DFT results

Crystal & Symmetry & Case & Functional & κL,c (300 K, BTE, HSE06) [W m-1 K-1] & experiment \\
\hline
cubic Cu4 Te4 Ti1 & P-43m, no. 215 & temperature: 300 & DFT-HSE06 & 3.37 & - \\
hexagonal In1 Lu1 O3 & P6_3cm, no. 185 & temperature: 300 & DFT-HSE06 & 9.62 & - \\
tetragonal ordered Mg0.5Zn0.5Te & P-4m2, no. 115 & temperature: 300 & DFT-HSE06 & 10.64 & - \\
hexagonal As2 Ba3 P1 & P-62m, no. 189 & temperature: 300 & DFT-HSE06 & 2.36 & - \\
ScSe2 & C2/m & temperature: 300 & DFT-HSE06 & 6.78 & - \\
tetragonal As4 Be2 Pb1 Si1 & I-4, no. 82 & temperature: 300 & DFT-HSE06 & 21.66 & - \\
orthorhombic S2 Sc2 Te1 & Immm, no. 71 & temperature: 300 & DFT-HSE06 & 4.73 & - \\
orthorhombic N3 P1 Zn2 & Cmc2_1, no. 36 & temperature: 300 & DFT-HSE06 & 32.44 & - \\
rhombohedral As1 Cu1 Ge1 S1 & R3m, no. 160 & temperature: 300 & DFT-HSE06 & 9.43 & - \\
rhombohedral ordered Ga0.5Al0.5Sb & R3m, no. 160 & temperature: 300 & DFT-HSE06 & 41.52 & - \\
calcite-type InBO3 & - & temperature: 300 & DFT-HSE06 & 16.06 & - \\
orthorhombic Ag1 Cd2 In1 S4 & Pmn2_1, no. 31 & temperature: 300 & DFT-HSE06 & 3.60 & - \\
chalcopyrite CuGaTe2 & I-42d, no. 122 & temperature: 300 & HSE06+D3 & 14.57 & thermal conductivity = 0.064 W/(cm K) (chalcopyrite) \\
orthorhombic Mg2 S2 Se1 Zn1 & Cmc2_1, no. 36 & temperature: 300 & DFT-HSE06 & 13.00 & - \\
orthorhombic Cd1 In1 P1 Se1 & Pmn2_1, no. 31 & temperature: 300 & DFT-HSE06 & 9.22 & - \\
MgZnS2 & P-4m2 & temperature: 300 & DFT-HSE06 & 14.93 & - \\
rhombohedral Al1 C1 O1 Sc1 & R-3m, no. 166 & temperature: 300, grain: 20 & DFT-HSE06 & 17.68 & - \\
CaSnO3 & Pnma & temperature: 300 & DFT-HSE06 & 6.80 & thermal conductivity = 0.0333 W/(cm K) (338.6 K, specimen density 5.08 g/cm3, 0.57% water absorption) \\
rhombohedral Ba4 O6 Pd1 & R-3c, no. 167 & temperature: 300 & DFT-HSE06 & 3.08 & - \\
ZnInGaO4 & R3m & temperature: 300, grain: 20 & DFT-HSE06 & 17.58 & - \\
cubic Be4 O7 W1 & F-43m, no. 216 & temperature: 300 & DFT-HSE06 & 39.95 & - \\
CdGaSbTe & R3m & temperature: 300 & DFT-HSE06 & 6.73 & - \\
tetragonal Ag1 Cu2 S4 Sb1 & I-42m, no. 121 & temperature: 300 & DFT-HSE06 & 1.71 & - \\
beta-GaS & P63/mmc & temperature: 300 & HSE06+D3 & 3.64 & thermal conductivity = 10 W/(m K) (single crystal, in the basal plane, 295 K, steady-state heat flow) \\
half-Heusler TiCoSb & F-43m & temperature: 300 & DFT-HSE06 & 26.87 & thermal conductivity = 19 W/(m K) (polycrystal, 295 K) \\
monoclinic Nb2 O8 Sn1 Zn1 & C2/c, no. 15 & temperature: 300, grain: 20 & DFT-HSE06 & 6.11 & - \\
monoclinic Ca1 Te4 Y2 & C2/m, no. 12 & temperature: 300 & DFT-HSE06 & 2.48 & - \\
orthorhombic Se1 Si2 & Cmcm, no. 63 & temperature: 300 & HSE06+D3 & 26.84 & - \\
chalcopyrite MgSiAs2 & I-42d & temperature: 300 & DFT-HSE06 & 19.89 & - \\
tetragonal Ca1 Ga2 Mg2 N4 & P4_2/m, no. 84 & temperature: 300 & DFT-HSE06 & 9.90 & - \\
trigonal Mg2 P2 Zn1 & P3m1, no. 156 & temperature: 300 & DFT-HSE06 & 1.45 & - \\
monoclinic Ga2S3 & Cc & temperature: 300 & DFT-HSE06 & 10.15 & - \\